DFT results

PET-MAD-S 1.6+D3(BJ) (machine-learned potential) gives Rb3NaH4 (space group Pm-3m) a heat of formation of -0.21 eV/atom.

PET-OMAD-S (machine-learned potential) predicts that an atomically thin sheet of BiSc₃Se₂Te₄ has a heat of formation of -1.06 eV/atom.

DFT (PBE) gives ordered CuBr₀.₅Cl₀.₅ (space group Cm, no. 8) a heat of formation of -0.36 eV/atom.

DFT (r2SCAN) predicts that CrSiTe₃ (space group R3̄, no. 148) (remark: doubtful: it includes the strain energy of another functional's geometry) has a heat of formation of -0.32 eV/atom.

PET-MAD-S 1.6 (machine-learned potential) gives the W-Mo compound WMo₆ (space group C2/m, no. 12) a heat of formation of 0.00 eV/atom.

SevenNet-0+D3(BJ) (machine-learned potential) gives ZrGeO₄ (space group Cmmm, no. 65) a heat of formation of -2.51 eV/atom.

DFT (r2SCAN) gives Ti₂CN (space group Pmmn, no. 59) (remark: doubtful: it includes the strain energy of another functional's geometry) a heat of formation of -1.53 eV/atom.

DFT (r2SCAN) gives the zinc cadmium vanadium oxide ZnCdV₂O₇ (space group C2, no. 5) (remark: doubtful: it includes the strain energy of another functional's geometry) a heat of formation of -2.18 eV/atom.

optB88-vdW predicts that BaAgAs (space group P63/mmc) (remark: doubtful: it includes the strain energy of another functional's geometry) has a heat of formation of -0.85 eV/atom.

PET-MAD-S 1.6 (machine-learned potential) predicts that the sodium gallium fluoride NaGaF₄ (space group Cmcm, no. 63) has a heat of formation of -2.98 eV/atom.

DFT (PBEsol) predicts that Al2BAs3 (space group P3m1) has a heat of formation of -0.09 eV/atom.

DFT (PBEsol) gives Sc3Cd2AgSn3 (space group Amm2) a heat of formation of -0.41 eV/atom.

DFT (r2SCAN) predicts that Cd2ZnTe3 (space group Pm) has a heat of formation of -0.55 eV/atom.

In experiments on SiC (β, cubic, F-43m), the formation enthalpy is -65.3 kJ/mol, or -0.338 eV/atom (298 K). MACE-MPA-0+D3(BJ) (machine-learned potential) predicts that 2H-SiC (space group P63mc) has a heat of formation of -0.31 eV/atom.

In experiments on MoSi2 (I4/mmm), the formation enthalpy is -132 kJ/mol (298 K, Knudsen effusion). DFT (r2SCAN) gives alpha-MoSi2 (space group I4/mmm) (remark: doubtful: it includes the strain energy of another functional's geometry) a heat of formation of -0.46 eV/atom.

DFT-LDA gives the yttrium scandium indium nitride Y₅Sc₃In₄N₁₂ (space group I4̄m2, no. 119) (remark: doubtful: it includes the strain energy of another functional's geometry) a heat of formation of -1.39 eV/atom.

PET-MAD-S 1.6 (machine-learned potential) gives Ga₄PBi₂Sb (space group I4̄2m, no. 121) a heat of formation of -0.14 eV/atom.

DFT (r2SCAN) predicts that ordered FeTe₀.₅Se₁.₅ (space group Pm, no. 6) has a heat of formation of -0.21 eV/atom.

DFT (PBE) gives the scandium aluminum oxide ScAlO₃ (space group C2/m, no. 12) a heat of formation of -3.17 eV/atom.

DFT (PBEsol) gives the ruthenium nickel silicide RuNiSi₂ (space group P2₁, no. 4) a heat of formation of -0.67 eV/atom.

DFT-LDA predicts that Nb₂CN (space group P4/mmm, no. 123) (remark: doubtful: it includes the strain energy of another functional's geometry) has a heat of formation of -1.05 eV/atom.

DFT-LDA gives the platinum palladium silicide Pt₃PdSi₂ (space group C222, no. 21) (remark: doubtful: it includes the strain energy of another functional's geometry) a heat of formation of -0.69 eV/atom.

vdW-DF-C09 gives an atomically thin sheet of ZnSiCS (space group R3m, no. 160) (1 monolayer) (remark: doubtful: it includes the strain energy of another functional's geometry) a heat of formation of 0.36 eV/atom.

Measurements on Ga2Se3 (phase not stated) find a formation enthalpy of -406 kJ/mol. MS2 predicts that Ga2Se3 (space group R-3c) (remark: doubtful: it includes the strain energy of another functional's geometry) has a heat of formation of -0.44 eV/atom.

PET-MAD-S 1.6+D3(BJ) (machine-learned potential) gives Bi₂Sb₂Se₃S₃ (space group Cm, no. 8) a heat of formation of -0.40 eV/atom.

MACE-MPA-0 (machine-learned potential) predicts that the Ag-Cu-Al compound AgCuAl (space group P3m1, no. 156) has a heat of formation of -0.03 eV/atom.

SevenNet-0+D3(BJ) (machine-learned potential) predicts that TiSn₂S₄Se₂ (space group Cm, no. 8) has a heat of formation of -0.78 eV/atom.

DFT (PBEsol) gives the cesium silicide CsSi (space group Cmcm, no. 63) a heat of formation of 0.05 eV/atom.

PET-OMat-S (machine-learned potential) predicts that the titanium aluminum iodide Ti₅AlI₂ (space group I4/mmm, no. 139) (remark: doubtful: it includes the strain energy of another functional's geometry) has a heat of formation of -0.34 eV/atom.

DFT (r2SCAN) gives ordered Hf₀.₅Ti₀.₅S₂ (space group Cmmm, no. 65) a heat of formation of -1.54 eV/atom.

PET-OMat-S+D3(BJ) (machine-learned potential) gives the cesium strontium bismuth antimonide Cs₅Sr₂BiSb₂ (space group I4mm, no. 107) a heat of formation of -0.56 eV/atom.

DFT (PBEsol) predicts that the gallium aluminum oxide GaAlO₃ (space group R32, no. 155) has a heat of formation of -2.51 eV/atom.